Computed values

With CAM-B3LYP, we obtain for Cu₂ZnGeSe₄ [I4̄] (based on the r2SCAN crystal structure) a theoretical least direct gap of 3.49 eV. Experimentally, it has a band gap of 1.38 eV (powder, diffuse reflectance). Calculations on tetragonal KBH₄ with LAK yield a theoretical least direct gap of 6.48 eV. Calculations on Be₃Al₂Si₆O₁₈ [P6/mcc] with r2SCAN+rVV10 yield a theoretical least direct gap of 6.06 eV. As measured, it has a band gap of 8.9 eV (single crystal, 300 K, estimate from VUV reflection and luminescence excitation spectra). With CAM-B3LYP, we obtain for AgIO₃ [Pca2₁] (structure from r2SCAN with the rVV10 vdW correction) a theoretical least direct gap of 7.03 eV. Experimentally, it has a band gap of 3.4 eV (approximate value). Calculations on trirutile CoTa₂O₆ with B3LYP yield a theoretical least direct gap of 4.22 eV. In experiments on CoTa2O6 (P42/mnm), the band gap is 3.22 eV (trirutile, powder, UV-Vis diffuse reflectance). With B3LYP, we obtain for NiPS₃ [C2/m] (remark: it relaxed far from the starting structure) a theoretical least direct gap of 3.19 eV. When it is measured, the band gap is 1.8 eV (monoclinic layered, single crystal, spectroscopic ellipsometry). With HSE06+D3, we obtain for ZrCl₃ [P6₃/mcm] a theoretical least direct gap of 1.19 eV. Calculations on Li(H2SeO3)(HSeO3) [Pc] with HSE yield a theoretical least direct gap of 6.06 eV. In the lab, Li(H2SeO3)(HSeO3) (Pc) shows an optical gap of 4.9 eV (single crystal, 298 K, approximate value, optical absorption edge). With GGA-PBEsol, we obtain for cubic TlI a theoretical least direct gap of 1.76 eV. In experiments on TlI (Cmcm), the band gap is 2.8 eV. With r2SCANh, we obtain for RbAg₂SbS₄ [P3₂21] a theoretical least direct gap of 1.88 eV. With HSE06+D3, we obtain for pyrochlore Yb₂Ti₂O₇ a theoretical least direct gap of 4.29 eV. Calculations on Cs₂MgSn₃Se₈ [P2₁2₁2₁] with HSE06, corrected for spin-orbit coupling (remark: it relaxed far from the starting structure) yield a theoretical least direct gap of 2.46 eV. Experimentally, it has a band gap of 1.92 eV (orthorhombic). Calculations on hambergite (Be₂(BO₃)(OH)) with r2SCAN0 yield a theoretical least direct gap of 8.91 eV. With HSEsol, we obtain for TbInO3 [P63cm] (remark: 4f levels left out) a theoretical least direct gap of 3.83 eV. With BLYP, we obtain for K₃SmGa₃B₁₂S₁₂I [P6₃22] (remark: 4f levels left out) a theoretical least direct gap of 2.47 eV. When it is measured, the optical gap is 2.35 eV (diffuse reflectance). Calculations on Tm₂ZnS₄ [Pnma] with r²SCAN (remark: 4f levels left out) yield a theoretical least direct gap of 2.78 eV. In the lab, it shows a band gap of 3.6 eV (olivine type).